DFT results

## Fe2 Ge1 Rh1 [#216]
DFT-PBE results
net magnetic moment μ: 1.3 Bohr magnetons per atom

## Li2LuTl [Fm-3m]
DFT (r2SCAN) results
average volume per atom: 19 A^3/atom

## Cs1 F9 Ti2 [#123]
DFT (r2SCAN) results
net magnetic moment μ: 0.0 Bohr magnetons per atom

## BaAg2As4 [I4/mmm]
r²SCAN+rVV10 results
average volume per atom: 26 A^3/atom

## F7 Mn1 Os1 [#156]
PBE with spin-orbit coupling in second variation results
PBE orbital magnetic moment of the most magnetic atom: 0.003 Bohr magnetons

## Mn1 Re1 Si1 [#62]
DFT (r2SCAN) results
ferromagnetic stabilization energy relative to the lowest competing magnetic order: -124 meV per magnetic atom

## NdBi [Fm-3m]
r²SCAN+rVV10 results
average volume per atom: 34 A^3/atom
measured: volume 33.14 Å³/atom (diffraction)

## K1 Ni4 Se3 [#123]
DFT (r2SCAN) results
average volume per atom: 18 A^3/atom

## Cl8 Cu3 K4 [#139]
r²SCAN+rVV10 results
mass density: 2.66 g/cc

## CoTa2O6 [C2/c]
r²SCAN+U results
mass density: 8.07 g/cc
decomposition energy ΔE<sub>d</sub> (compound minus competing phases): 13 meV atom⁻¹

## Ac1 Co1 O3 [#15]
r²SCAN+U results
formation enthalpy: -2.5 eV/atom

## Bi3 Gd1 O6 [#12]
r²SCAN+rVV10 results
computed direct gap E<sub>g</sub>^dir: 2.43 eV